crystal; symmetry; case; functional; remark; result; measured
YAlS3; Ama2; -; hybrid DFT (HSE06); -; calculated E_gap 3.3 eV; -
Zr3C; R-3m; dilute Ca solute; DFT (r2SCAN); -; "enthalpy of solution of Ca at saturation 0.78 eV; Ca impurity relaxation volume Ω_rel 9.4 Å³"; -
2H delafossite YCuO2; -; -; DFT (r2SCAN); -; "G 36 GPa; E 100 GPa"; -
Ca2Rh3P3; Immm; (017) facet; DFT (r2SCAN); -; specific surface energy 1.1 J/m²; -
Pt3Si4; C2/m; (111) facet; DFT (r2SCAN); perhaps lowered by a distortion; specific surface energy 1.1 J/m²; -
orthorhombic diruthenium trisilicide; -; interstitial P; DFT (r2SCAN); may include the filling of a band, with the framework broken; binding energy of a single interstitial P atom -3.26 eV; -
D019 Fe3Ge; P63/mmc; (0001) surface; DFT (r2SCAN); -; workfunction 4.7 eV; -
Ag2HgSiTe4; I-42m; substitutional Co on the Ag site; the study of a defect (r2SCAN+rVV10, along one configuration coordinate); -; "defect luminescence FWHM at 300 K 0.21 eV; HR factor of the defect 9.9"; -
Li3Pd13; Amm2; -; DFT (r2SCAN); -; mean atomic volume 14 A^3/atom; -
LaScCu2Si2; P-3m1; (01-12) facet; DFT (r2SCAN); -; workfunction 3.5 eV; -
rock-salt europium(II) oxide; -; -; hybrid DFT (HSE06); -; mean atomic volume 17 A^3/atom; volume 17.01 Å³/atom (diffraction)
Sc5SbTe4; I4/m; -; hybrid DFT (HSE06); -; calculated E_gap 0.0 eV; -
paraelectric LN; -; -; hybrid DFT (HSE06); -; calculated Eg^dir 4.07 eV; LiNbO3 (R3c): smallest direct gap 4.12 eV (optical absorption)
double perovskite yttrium nickel manganite; -; neutral vacancy on the O sublattice; DFT (r2SCAN); -; ΔM_tot per vacancy 0.00 μB; -
Sc6MoO12; R-3; -; Slack's formula on r2SCAN's elastic constants; -; κL (Slack, 300 K) 7.3 W/(m K); -
Hf7Au10; Cmce; -; DFT (r2SCAN); -; "G 72 GPa; E 188 GPa"; -
KGe3Te4; Cmmm; (010) facet; r2SCAN+rVV10; -; workfunction 4.5 eV; -
CrSi23O48; C2; -; DFT (r2SCAN); -; "G 41 GPa; E 91 GPa"; -
3R-niobium disulphide; R3m; -; rev-vdW-DF2; -; calculated E_gap 0.0 eV; NbS2 (2H, P63/mmc): band gap 0 eV (a metal, no gap)
CaZrSi2O7; C2; -; HSEsol; -; magnetization M 0.0 Bohr magnetons per atom; -
Sr2FeAlO6; Fm-3m; -; DFT (r2SCAN); -; magnetization 0.00 T; -
Ti; P6/mmm; -; DFT (r2SCAN); -; mean atomic volume 17 A^3/atom; Ti (P63/mmc): volume 17.66 Å³/atom (diffraction)
Sr3Bi2O; Pbam; -; DFT (r2SCAN); -; compression modulus 35 GPa; -
PbSnTe2; R-3m; interstitial F; a hydrogen-like model (on r2SCAN+rVV10's band mass); a hydrogen-like estimate; "acceptor energy level EA measured from the top of the valence band 0.00 eV; trap depth of the deepest defect level, relative to the nearest band edge 0.00 eV"; -